DFT results

According to r2SCAN, KLi2Sb (R-3m) has an electron effective mass of 0.25 m_e.

At the HSEsol level, hexagonal KIF2 (#194) (+1.5% biaxial strain in the (10-10) plane) shows a volume of 25.8 Å³/atom.

At the LDA level, tetragonal ScPtPd2 (#123) shows a formation energy of -0.97 eV/atom.

At the PET-MAD-S 1.6 (machine-learned potential) level, orthorhombic K2AuAs (#63) shows a lowest optical phonon at the zone centre (negative if imaginary) of 44.01 cm⁻¹, a mean lattice thermal conductivity at 300 K of 0.811 W/(m K) and a mean lattice thermal conductivity at 300 K with a single isotope of each element of 0.812 W/(m K).

According to r2SCAN+rVV10+SOC, tetragonal PdIn2 (#140) (+1.6% biaxial strain in the (100) plane, other dimensions held) (remark: doubtful) has a density of states within about 0.2 eV of the Fermi level of 0.365 states/eV per atom.

According to HSE06, trigonal Ag2AuSn2 (#156) has a volume of 22.2 Å³/atom.

According to MACE-MPA-0 (machine-learned potential), rhombohedral Sr3Sc4O9 (#146) has a volume of 14.1 Å³/atom.

At the r2SCAN-L level, rhombohedral TiNb2Si2C5 (#160) shows a density of states within about 0.2 eV of the Fermi level of 0.405 states/eV per atom.

According to PBEsol+D4+SOC, orthorhombic FrK3Br4 (#65) has a lowest optical phonon at the zone centre (negative if imaginary) of 29.92 cm⁻¹.

At the PBEsol+D3 level, trigonal SrMg2AsP (#156) (1 + 1 superlattice) shows a formation energy of -1.03 eV/atom.

According to B3LYP, tetragonal ordered GaAs0.25P0.25Sb0.5 (#82) (+1% uniaxial strain along [100]) has a lowest optical phonon at the zone centre (negative if imaginary) of 75.15 cm⁻¹.

According to PBEsol, cubic ZrFeCo4 (#216) has a formation energy of -0.18 eV/atom.

At the PET-OMat-S (machine-learned potential) level, orthorhombic Cu2SnTe3 (#44) (at 1.5 GPa) shows a lowest optical phonon at the zone centre (negative if imaginary) of 40.56 cm⁻¹.

According to HSE06, cubic Ta2MoPd (#225) has a density of states within about 0.2 eV of the Fermi level of 0.867 states/eV per atom and a mean Fermi velocity of 4.390 10⁵ m/s.

According to r2SCAN, Zr2BS MAX phase has a formation energy of -1.40 eV/atom.

At the HSE06 level, trigonal Ga2AlAs3 (#156) (on the lattice of Ga2AlP3) shows a calculated smallest direct gap of 2.531 eV.

At the r2SCAN level, orthorhombic TiCuZnAl (#47) (on the lattice of TiAuZnAl) (remark: without LO-TO splitting) shows a highest zone-center phonon of 324 cm-1.

According to AM05, tetragonal Zn2GaPN4 (#82) has an electron effective mass of 0.29 m_e.

According to BLYP, YZn2Ga2 (Fmmm) has a volume of 19.7 Å³/atom.

At the PBEsol level, hexagonal SrRh3Ga2 (#191) shows a shear modulus (Hill average) of 67.20 GPa, a Young's modulus (Hill average) of 173.3 GPa, an elastic constant C11 of 208.3 GPa, an elastic constant C12 of 69.50 GPa, an elastic constant C13 of 114.9 GPa and an elastic constant C33 of 240.8 GPa.

At the r2SCAN level, Ba3SrSi8 (R32) shows a volume of 24.9 Å³/atom.

At the r2SCAN level, MgZn2O3 (I4/mmm) (+0.8% biaxial strain in the (001) plane) shows a lattice constant a of 3.032 Å, a lattice constant c of 12.65 Å, a density of 5.798 g/cm³, a mean distance to the nearest neighbour of 2.103 Å, a shortest distance from Zn to its first shell of neighbours of 2.116 Å and a longest distance from Zn to its first shell of neighbours of 2.144 Å.

According to PBE0, trigonal Al2B6N5P3 (#156) has a calculated band gap of 1.74 eV.

At the SG4 level, tetragonal ordered SrS0.5Te0.5 (#123) (remark: without LO-TO splitting) shows a highest zone-center phonon of 171 cm-1.

At the PET-MAD-S 1.6 (machine-learned potential) level, monoclinic Ba2LaTaO6 (#12) shows a volume of 16.2 Å³/atom.

At the BEEF-vdW level, orthorhombic V3Cr7W2 (#71) shows a density of states within about 0.4 eV of the Fermi level of 0.669 states/eV per atom and an energy of mixing from VW3 and VCr3 in the Fm-3m structure of 16.63 meV/atom.

At the r2SCAN level, KTlI2 (R3m) shows a volume of 44.7 Å³/atom.

According to r2SCAN, hexagonal ordered Ba0.5Ca0.5As (#187) (remark: doubtful: the gap is so narrow that the bands may be inverted) has a hole mass (harmonic mean over directions) of 0.686 m_e.

When unstrained Lu2Si2O7 (C2/m) is measured, the optical gap is 7.15 eV (10 K, exciton peak in synchrotron VUV luminescence excitation). At the mTASK level, Lu2Si2O7 (C2/m) (-1.5% biaxial strain in the (100) plane) shows a calculated band gap of 7.96 eV.

As measured, BN (P63mc) has a = 2.553, c = 4.228 Å (wurtzite, XRD) and a density of 3.48 g/cm³ (wurtzite, 300 K). According to r2SCAN, w-boron nitride (#186) has a lattice constant a of 2.546 Å, a lattice constant c of 4.212 Å, a density of 3.485 g/cm³, a mean distance to the nearest neighbour of 1.562 Å and a mean distance from B to its 4 nearest neighbours of 1.566 Å.

At the r2SCAN level, orthorhombic ordered Ba0.5Sr0.5AgGa3 (#38) shows a density of 6.440 g/cm³, a mean distance to the nearest neighbour of 2.786 Å, a lattice constant a of 6.293 Å, a lattice constant b of 6.230 Å, a lattice constant c of 11.30 Å and a mean distance from Ba to its 16 nearest neighbours of 3.515 Å.

According to r2SCAN, orthorhombic Mo2IrCu (#69) has a lattice constant a of 5.251 Å, a lattice constant b of 5.259 Å, a lattice constant c of 8.218 Å, a density of 13.10 g/cm³, a mean distance to the nearest neighbour of 2.626 Å and a mean distance from Mo to its 12 nearest neighbours of 2.723 Å.